First-principles data

PET-OMat-S (machine-learned potential) gives Ag2Zn2In2TeSe5 [#1] an atomic volume of 28.1 Å³ per atom.

vdW-DF2 predicts that Na3Ag3Sb2 [#166] (+1% [0001] uniaxial strain) has an atomic volume of 28.5 Å³ per atom.

HSE06 predicts that C15 LaRu2 has an atomic volume of 18.6 Å³ per atom. Measurements on it find a volume of 19.10 Å³/atom (diffraction).

GFN1-xTB (tight binding) gives In4AlP4As [#44] an atomic volume of 25.5 Å³ per atom.

LDA predicts that YZrB4 [#191] has an atomic volume of 10.7 Å³ per atom.

PBEsol gives Rb2MgICl3 [#71] an atomic volume of 33.2 Å³ per atom.

OFR2 gives ordered Sc0.5Ga0.5N [#10] an atomic volume of 10.4 Å³ per atom.

PET-OMat-S (machine-learned potential) predicts that MgY2Ag [#99] has an atomic volume of 25.7 Å³ per atom.

r²SCAN+rVV10+SOC predicts that Cd3Hg2SSe4 [R3m] has an atomic volume of 27.8 Å³ per atom.

r²SCAN+rVV10 predicts that cesium hexafluoroosmate(V) [#166] has an atomic volume of 17.7 Å³ per atom.

r2SCAN predicts that FeRu3Si4 [#229] has an atomic volume of 11.9 Å³ per atom.

PET-OMat-S (machine-learned potential) predicts that δ-AuSn [P63/mmc] (+0.5% uniaxial strain along [11-20]) has an atomic volume of 23.9 Å³ per atom. Experiment gives unstrained AuSn (P63/mmc) a volume of 22.35 Å³/atom (diffraction).

HSE06 predicts that LuInOSe2 [#129] has an atomic volume of 20.7 Å³ per atom.

r2SCAN predicts that Fe5Ga [#12] (+0.8% [010] uniaxial strain) has an atomic volume of 12.0 Å³ per atom.

HSE06 predicts that SrMgGa4 [#191] has an atomic volume of 21.5 Å³ per atom.

r²SCAN-L predicts that WNi3 [#223] has an atomic volume of 12.0 Å³ per atom.

PBEsol predicts that ordered In0.5Al0.5Sb [#115] (external pressure of 2 GPa) has an atomic volume of 30.5 Å³ per atom.

r2SCAN gives SrCd2O3 [Immm] an atomic volume of 15.1 Å³ per atom.

HSE12s+SOC predicts that PtSi2 [#225] has an atomic volume of 15.7 Å³ per atom.

MACE-MPA-0 (machine-learned potential) predicts that Ga3AlP2Sb2 [#156] has an atomic volume of 25.5 Å³ per atom.

PBEsol gives Ba6SrCa2Zn3 [#35] ((001) in-plane biaxial strain of -1.5%) an atomic volume of 39.5 Å³ per atom.

SCAN+rVV10 predicts that SnPbSe4O12 [#2] has an atomic volume of 15.0 Å³ per atom.

SevenNet-l3i5+D3(BJ) (machine-learned potential) gives rhombohedral bismuth(III) telluride [#166] an atomic volume of 33.5 Å³ per atom. In the lab, Bi2Te3 (R-3m) shows a volume of 33.95 Å³/atom (diffraction).

LDA predicts that 2H delafossite cuprous aluminate has an atomic volume of 9.7 Å³ per atom. When CuAlO2 (P63/mmc) is measured, the volume is 9.99 Å³/atom (diffraction).

r²SCAN+D4 gives LaCuO [#129] an atomic volume of 19.7 Å³ per atom.

MS2 predicts that B2 cobalt aluminide ((111) in-plane biaxial strain of +2%) has an atomic volume of 11.7 Å³ per atom.

HSE06 predicts that TaRuFeZn [#216] (remark: doubtful) has an atomic volume of 14.4 Å³ per atom.

PET-OMat-S (machine-learned potential) predicts that HfAuCuZn [#216] has an atomic volume of 16.4 Å³ per atom.

HSE06 predicts that Sc6SiGeC2 [#225] ((001) in-plane biaxial strain of -1.6%) has an atomic volume of 16.8 Å³ per atom.

HSE06 predicts that Ag3Sb [Pmmn] (+2.25% biaxial strain in the (010) plane) has an atomic volume of 20.1 Å³ per atom. In the lab, unstrained Ag3Sb (Pmmn) shows a volume of 19.03 Å³/atom (diffraction).

PET-OMat-S (machine-learned potential) gives HgMg3S2Te2 [#8] an atomic volume of 29.0 Å³ per atom.

HSEsol gives SnGe5 [#44] an atomic volume of 24.1 Å³ per atom.